Simulation summary

crystal & space group & theory & result & observed \\
\hline
Hf1 S1 Se2 Sn1 & Pnma, no. 62 & HSE06+D3 & atomic volume 24.1 Å3/atom & - \\
palmierite-type Ba3Nb2O8 & R-3m & r2SCAN & atomic volume 17.4 Å3/atom & volume = 17.29 Å³/atom (diffraction) \\
CaAg2 & Imma & r2SCAN & magnetization M 0.00 μ_B/atom & - \\
Cu2 Hf1 Te4 Tl2 & Ibam, no. 72 & r2SCAN+rVV10 & crystal density 7.72 g cm⁻³; energy of cohesion 3.70 eV/atom & - \\
Bi2 Ca6 O9 & P2, no. 3 & r2SCAN & magnetization M 0.00 μ_B/atom & - \\
Mo1 Os1 Ta1 V1 & F4̄3m, no. 216 & r2SCAN & heat of formation -0.36 eV/atom & - \\
indium monotelluride & Pm3̄m, no. 221 & r2SCAN & atomic volume 28.7 Å3/atom & InTe (Fm-3m): volume = 29.22 Å³/atom (diffraction) \\
Cl2 Cs1 O2 V1 & Pnma, no. 62 & r2SCAN & atomic volume 26.9 Å3/atom & - \\